Computed values

In₂AlSb₃ [C222] was studied in PBE0, where its calculated electronic band gap equals 1.47 eV.

Ti₂CSn MAX phase (+4.5% shear strain between [0001] and [1-100]) was studied in DFT (PBE), where its calculated electronic band gap equals 0.00 eV.

In experiments on RbCl (Fm-3m), the band gap is 8.2 eV (NaCl type). B1 RbCl was studied in PBE+D4, where its calculated electronic band gap equals 4.83 eV.

Within DFT (PBEsol), GeSi₃C₄ [Cm] is found to have a calculated electronic band gap of 2.14 eV.

B2 RhMg was studied in RPBE, where its calculated electronic band gap equals 0.00 eV.

Within PBE+rVV10L, TiNbC₂ [P4/mmm] is found to have a calculated electronic band gap of 0.00 eV.

Experiment gives BaTiO3 (P4mm) a band gap of 3.3 eV (n-type). tetragonal perovskite BaTiO₃ (on the lattice of PbTiO3) was studied in GW (G₀W₀@PBE), where its calculated electronic band gap equals 3.55 eV.

GeSi2C3 [P63mc] (-2.4% biaxial strain in the (11-20) plane) was studied in GLLB-SC, where its calculated electronic band gap equals 2.78 eV.

HfTi₃O₈ [Cm] (+4.5% shear strain between [100] and [010]) was studied in GFN1-xTB (tight binding), where its calculated electronic band gap equals 1.98 eV.

Within HSEsol, Ba₂CuO₂Cl [R-3m] is found to have a calculated electronic band gap of 3.87 eV.

Within HSE06@PBE, GaAl₄As₅ [Cm] is found to have a calculated electronic band gap of 2.08 eV.

SrCaZr₂O₆ [Cmmm] was studied in DFT (PBE), where its calculated electronic band gap equals 3.27 eV.

BiCrS2Br2 [Pmm2] (+3.6% uniaxial strain along [010]) was studied in vdW-DF2, where its calculated electronic band gap equals 0.00 eV.

Within DFT (PBEsol), Ge₇Sn₃ [Imm2] is found to have a calculated electronic band gap of 0.00 eV.

In the lab, unstrained AlN (hexagonal) shows a band gap of 6.2 eV (300 K, direct). Within DFT (r2SCAN), AlN [Fm-3m] (+1.6% biaxial strain in the (111) plane) is found to have a calculated electronic band gap of 5.04 eV.

Experimentally, unstrained GaN (wurtzite, P63mc) has a band gap of 3.4 eV (optical). alpha-GaN (-3% biaxial strain in the (11-20) plane) was studied in HSE06@PBE, where its calculated electronic band gap equals 3.19 eV.